At the r2SCAN level, MgPb3SnS5 (R3m) (-2.4% uniaxial strain along [0001]) shows an average volume per atom of 24.2 Å³/atom.
At the r²SCAN+rVV10 level, RbScZnBr₃Cl₃ (P1) shows an average volume per atom of 30.6 Å³/atom.
At the N12 level, Al₂NP (R3m) (biaxial ε∥ = -3%, (0001) plane) shows an average volume per atom of 13.7 Å³/atom.
At the vdW-DF-cx level, BaMg₆Al₂ (P4/mmm) shows an average volume per atom of 25.2 Å³/atom.
At the vdW-DF-C09 level, AuSn (Pnma) (remark: doubtful: it relaxed to a cell whose proportions differ from the given one's by over 8%) shows an average volume per atom of 21.7 Å³/atom. In the lab, AuSn (P63/mmc) shows a volume of 22.35 Å³/atom (diffraction).
According to PBEsol, Lu2S2Te (Immm) has an average volume per atom of 27.2 Å³/atom.
At the OFR2 level, Ru₂Si₃ (diruthenium trisilicide) (P-3m1) shows an average volume per atom of 14.0 Å³/atom. In experiments on Ru2Si3 (P-4c2), the volume is 13.47 Å³/atom (diffraction).
According to OFR2, Ga₃AlSb₃N (Pmm2) has an average volume per atom of 22.7 Å³/atom.